Ag₄PdNiSn₂ (Pm), (001) biaxial strain, ε = +2%; DFT-PBE; density of states within about 0.2 eV of the Fermi energy 0.402 states/eV per atom
antiperovskite ZnCNi₃; DFT-PBE; bulk modulus B 203 GPa
HfZrS₂Se₂ (Pm), +2.4% uniaxial strain parallel to [010]; WC; theoretical direct band gap 0.557 eV
Ag₂Cu₇Sn₂Bi (P3m1); SevenNet-0 (machine-learned potential); V/N 16 Å^3/atom
LaGeAlTiO₆ (F4̄3m); DFT-PBEsol; V/N 11 Å^3/atom
YZn₄Al₈ (I4/mmm); DFT-PBE; D_calc 4.231 g/cm³; mean distance to the closest neighbouring atom 2.691 Å; lattice parameter along the a axis 9.294 Å; length of lattice vector c 5.145 Å; ⟨dNN⟩ (Zn site, 10-fold coordination) 2.717 Å
In5AlP4As2 (Cm); DFT-PBEsol; V/N 25 Å^3/atom
CrRe (Pm3̄m), at 16 GPa; MACE-MPA-0 (machine-learned potential); V/N 13 Å^3/atom
Fe₂CoNi₅ (Pmmm), (100) biaxial strain, ε = -2.4%; WC; net magnetization 1.3 Bohr magnetons per atom
SnYSbS₄ (I4̄m2), keeping the SnBiSbS₄ lattice; DFT-PBEsol; mean distance to the closest neighbouring atom 2.701 Å; ⟨dNN⟩ (Y site, 6-fold coordination) 2.750 Å
MnFe₇ (Cmmm); SevenNet-l3i5 (machine-learned potential); wavenumber of the lowest-lying optical phonon at the Brillouin zone centre (negative if imaginary) -27.38 1/cm
LuNbO4 (P-4m2); DFT-PBE; theoretical direct band gap 1.943 eV
Ni₂AuAg (Pmm2), -3% uniaxial strain parallel to [100]; DFT-PBEsol; maximum first-shell Ag–neighbour separation r_max 2.731 Å; mean transverse strain ε_trans 1.024 %
Sn2Ge2SSe7 (Cm); vdW-DF-cx; theoretical band gap 0.0 eV
Al4Se3S (P3m1); PBE+D3(BJ); mh* (harmonic average over directions) 0.462 m₀; Hill-averaged shear modulus GH 19.09 GPa; aggregate Young's modulus Y (VRH) 47.62 GPa; elastic constant C11 97.09 GPa; elastic constant C12 26.37 GPa
NbW₂Mo (Pm); PET-MAD-S 1.6 (machine-learned potential); bulk modulus B 190 GPa
GdY₂O₄Cl (P4/mmm), at 3 GPa; DFT-PBE; net magnetization 0.9 Bohr magnetons per atom
MgZnSn₂O₆ (R3), at 6 GPa; rigid-ion Morse (force field); V/N 11 Å^3/atom
Ba2TiSnO6 (Amm2), +2% uniaxial strain along [001]; DFT (r2SCAN); elastic strain energy 3.067 meV atom⁻¹; uniaxial stress (tension positive) 3.886 GPa
Nb, at 3 GPa; DFT-PBEsol; V/N 17 Å^3/atom; vs experiment: Nb (Im-3m) at ambient pressure: volume 18.07 Å³/atom (diffraction)
MgYLuGe₂ (Cmmm); SevenNet-l3i5 (machine-learned potential); formation energy -0.8 eV per atom
Ga3PAs2 (Cc), +2.25% biaxial strain in the (010) plane; DFT (r2SCAN); mh* (harmonic average over directions) 0.143 m₀; elastic strain energy 11.17 meV atom⁻¹; mean in-plane normal stress in the tension-positive convention 3.629 GPa
GeSi₇ (R3), (0001) biaxial strain, ε = -4.5%; DFT-PBEsol; V/N 17 Å^3/atom
Zn₁₀SSe₈Te (Cm), (001) biaxial strain, ε = -3%; Stillinger-Weber (force field); elastic strain energy 16.58 meV atom⁻¹; mean in-plane normal stress in the tension-positive convention -3.984 GPa
AuAlTe₂ (P3m1), (0001) biaxial strain, ε = -2.4%; DFT-PBEsol; strain perpendicular to the (0001) plane 2.034 %
YZnFeO₄ (R3m); DFT (r2SCAN) (remark: doubtful: it includes the strain energy of another functional's geometry); formation energy -2.4 eV per atom
SnO2 (P42/nmc); DFT-PBEsol; D_calc 7.314 g/cm³; lattice parameter along the a axis 3.559 Å; length of lattice vector c 5.403 Å; vs experiment: SnO2 (cassiterite, P42/mnm): density 7 g/cm³ (synthetic)
SnZn₂S₃ (P3m1); DFT-PBEsol; V/N 23 Å^3/atom
SnGeS₂ (Pmn2₁), keeping the SnGeSe₂ lattice; rev-vdW-DF2; mean distance to the closest neighbouring atom 2.540 Å; ⟨dNN⟩ (S site, 3-fold coordination) 2.601 Å
YAlN₂ (P4/mmm), keeping the ScAlN₂ lattice; PW91 (remark: without LO-TO splitting); ω_max(Γ) 762 1/cm
CdZnSe₂ (R3m); DFT-PBEsol; lattice parameter along the a axis 4.132 Å; length of lattice vector c 20.45 Å; D_calc 5.532 g/cm³; mean distance to the closest neighbouring atom 2.490 Å
HgMnSeTe (R-3m); DFT (LDA); V/N 22 Å^3/atom